Computed values

Formula  Space group  System  Functional  Remark  Result  expt.
trigonal MgZnO<sub>2</sub>  P3m1, No. 156  +3% uniaxial strain parallel to [0001]  PBEsol  without LO-TO splitting  ω<sub>max</sub>(Γ) 526 cm-1  -
cubic MgTe  Fm-3m, No. 225  -2% uniaxial strain parallel to [111]  GW (G0W0 from PBEsol)  -  computed smallest direct gap 3.120 eV  unstrained MgTe (zincblende, F-43m): band gap = 3.4 eV (direct, low temperature)
tetragonal TiTaNbC<sub>3</sub>  I4mm, No. 107  +1% uniaxial strain parallel to [110]  PBE  -  volume 11.0 Å³ per atom  -
hexagonal ZrWAlC  P-6m2, No. 187  at p = 8 GPa  PBE  -  DOS within ~0.2 eV of E<sub>F</sub> 0.557 states/eV per atom  -
tetragonal FeCo<sub>2</sub>Ni  P4/mmm, No. 123  -  EAM (force field)  without LO-TO splitting  ω<sub>max</sub>(Γ) 310 cm-1  -
orthorhombic Pb<sub>2</sub>ZrTiO<sub>6</sub>  Pmm2, No. 25  ε<sub>biax</sub> = +4.5% in the (001) plane, all other strains zero  SevenNet-0 (machine-learned potential)  doubtful: the cells may differ in a second way, such as a distortion that only some of them made, so their differences needn't come from the stated change  ΔE vs. the undeformed cell 40.23 meV atom⁻¹  -
cubic Pr<sub>3</sub>InN  Pm-3m, No. 221  biaxial ε<sub>∥</sub> = -1.6%, (001) plane  PBEsol  -  ρ 8.192 g/cc; nearest-neighbor distance averaged over all atoms 2.598 Å; shortest bond length from Pr to its first coordination sphere 2.387 Å; first-shell Pr bond distance (max.) 2.454 Å; strain component in the direction normal to (001) 1.161 %  -
trigonal Ti<sub>4</sub>In<sub>2</sub>CO  P-3m1, No. 164  -  MACE-MPA-0 (machine-learned potential)  -  volume 14.9 Å³ per atom  -
PdTe2  P-3m1  at 6 GPa  SCAN  -  DOS within ~0.2 eV of E<sub>F</sub> 0.434 states/eV per atom; Fermi-surface average of v<sub>F</sub> 7.890 10⁵ m/s  -
tetragonal Ag<sub>4</sub>Cl<sub>3</sub>Br  P4/mmm, No. 123  -  PBEsol  -  a 3.375 Å; unit-cell parameter c 13.46 Å; ρ 6.692 g/cc; nearest-neighbor distance averaged over all atoms 2.908 Å  -
rock-salt CsF  -  at p = 1 GPa  HSE06@PBE  -  computed energy band gap 7.52 eV  CsF (NaCl structure, Fm-3m) at ambient pressure: band gap = 9.8 eV
MnFeCo3Ni3  P4mm  -  WC  -  DOS within ~0.2 eV of E<sub>F</sub> 1.073 states/eV per atom; spin polarization near E<sub>F</sub> -20.84 %; largest local magnetic moment (spin contribution) 2.973 μB  -
delta-WN  -  at the lattice parameters of WC  PBE  -  DOS within ~0.2 eV of E<sub>F</sub> 0.518 states/eV per atom; Fermi-surface average of v<sub>F</sub> 6.844 10⁵ m/s  -
monoclinic In<sub>2</sub>SiGeO<sub>7</sub>  Cm, No. 8  -  mBJ  -  computed smallest direct gap 4.712 eV  -
tetragonal GaBSb<sub>2</sub>  P-4m2, No. 115  -  PET-OMAD-S+D3(BJ) (machine-learned potential)  -  volume 22.0 Å³ per atom  -
β-SnF<sub>2</sub>  P2<sub>1</sub>2<sub>1</sub>2<sub>1</sub>, No. 19  -  PET-MAD-S 1.6 (machine-learned potential)  -  formation enthalpy -2.41 eV atom⁻¹  SnF2 (monoclinic, C2/c): formation enthalpy = -649 kJ/mol
alpha-Zr  P63/mmc  -  PBEsol  -  volume 22.5 Å³ per atom  volume = 23.28 Å³/atom (diffraction)
orthorhombic NaCuVO<sub>4</sub>  Cmcm, No. 63  -  PBE  doubtful  volume 12.4 Å³ per atom  -
orthorhombic SnSi  Pmma, No. 51  -  PET-OMat-S (machine-learned potential)  -  volume 27.7 Å³ per atom  -
tetragonal CuGeO<sub>2</sub>  P4/nmm, No. 129  at p = 7.5 GPa  LDA  -  volume 12.7 Å³ per atom  -
monoclinic AgSbS<sub>2</sub>  C2/c, No. 15  +1.5% uniaxial strain parallel to [001]  PBE0@PBE  -  computed energy band gap 2.78 eV  unstrained AgSbS2 (miargyrite, C2/c): band gap = 1.7 eV
NbW3S7Se  Pm  +2% biaxial strain in the (001) plane  r2SCAN+rVV10  doubtful: the average over energy may be far from the value at the Fermi level itself, and can even change the other way  DOS within ~0.4 eV of E<sub>F</sub> 0.214 states/eV per atom  -
WC-type MoN  P-6m2  -  PBEsol  -  DOS within ~0.2 eV of E<sub>F</sub> 0.528 states/eV per atom; Fermi-surface average of v<sub>F</sub> 6.442 10⁵ m/s  -
hexagonal SnMoS<sub>4</sub>  P-6m2, No. 187  biaxial ε<sub>∥</sub> = -2%, (0001) plane  PBE+D3(BJ)  -  a 3.300 Å; unit-cell parameter c 11.96 Å; ρ 5.047 g/cc; nearest-neighbor distance averaged over all atoms 2.480 Å; shortest bond length from Mo to its first coordination sphere 2.436 Å; first-shell Mo bond distance (max.) 2.436 Å  -
trigonal GaAlNP  P3m1, No. 156  -  r2SCAN+rVV10  without LO-TO splitting  ω<sub>max</sub>(Γ) 678 cm-1  -
SnPt<sub>3</sub>S<sub>8</sub>  -  two-dimensional (2D) nanosheet  HSEsol  -  computed energy band gap 2.27 eV  -
orthorhombic PdCo<sub>5</sub>GeSi<sub>5</sub>  Pmm2, No. 25  -  PBEsol  -  magnetic moment 0.16 Bohr magnetons per atom  -
trigonal Cu<sub>2</sub>AgSn<sub>2</sub>  P3m1, No. 156  -  PBE  -  formation enthalpy 0.10 eV atom⁻¹  -
aluminium chloride  -  two-dimensional (2D) nanosheet, -1% biaxial strain in its plane  PBEsol  -  computed energy band gap 5.57 eV  -
trigonal CdCuO<sub>2</sub>  P3m1, No. 156  +2.4% uniaxial strain parallel to [0001]  LDA  doubtful  volume 13.0 Å³ per atom  -
monoclinic Ti<sub>8</sub>Si<sub>5</sub>Ge<sub>3</sub>  P2/m, No. 10  biaxial ε<sub>∥</sub> = +3%, (001) plane  PBEsol  -  DOS within ~0.4 eV of E<sub>F</sub> 0.593 states/eV per atom; ΔE vs. the undeformed cell 11.38 meV atom⁻¹; average in-plane stress (σ<sub>xx</sub> + σ<sub>yy</sub>)/2 (tensile > 0) 3.710 GPa  -
rhombohedral In<sub>3</sub>Ga<sub>2</sub>P<sub>2</sub>As<sub>3</sub>  R3m, No. 160  biaxial ε<sub>∥</sub> = -0.5%, (0001) plane  SevenNet-0 (machine-learned potential)  -  ΔE vs. the undeformed cell 0.395 meV atom⁻¹; average in-plane stress (σ<sub>xx</sub> + σ<sub>yy</sub>)/2 (tensile > 0) -0.490 GPa  -